How well do first-principles methods describe C6H3N2SBr (P-1)?

Volume
- calculated, r2SCAN+rVV10: 12.57 Å³/atom
- expt.: 13.04 Å³/atom (293 K, diffraction)